First-principles data

Formula & Space group & System & lab value & Functional & Result \\
\hline
AlCuNi & Cm & [001] axis strained uniaxially by -1.2% & - & DFT (PBEsol) & electronic density of states near the Fermi level (within about 0.2 eV) 0.504 states/eV per atom \\
L10 PdCo & - & - & Co0.5Pd0.5 (alloy, Fm-3m): ordered moment = 1.97 μB (for Co, magnetic diffuse neutron scattering) & WC & electronic density of states near the Fermi level (within about 0.2 eV) 1.206 states/eV per atom; average electron speed at the Fermi level 3.305 10⁵ m/s; degree of spin polarisation around EF -75.06 %; largest local spin magnetic moment μ_spin 1.910 μ_B \\
ordered Mn3Sn0.5Ge0.5C & P4/mmm & -4.5% (001) biaxial strain & - & DFT (PBE) & electronic density of states near the Fermi level (within about 0.2 eV) 0.669 states/eV per atom; degree of spin polarisation around EF -36.54 %; largest local spin magnetic moment μ_spin 1.112 μ_B \\
beta-PdH & - & -0.8% (001) biaxial strain & - & r2SCAN meta-GGA & electronic density of states near the Fermi level (within about 0.2 eV) 0.227 states/eV per atom; average electron speed at the Fermi level 7.947 10⁵ m/s; E(ε) − E(0) 0.378 meV/atom; mean biaxial stress (tension positive) -0.843 GPa \\